Calculated properties

Calculations on cubic perovskite LaScO3 with revTPSS yield a calculated band gap of 2.79 eV. When LaScO3 (Pnma) is measured, the band gap is 6.0 eV (onset of optical conductivity).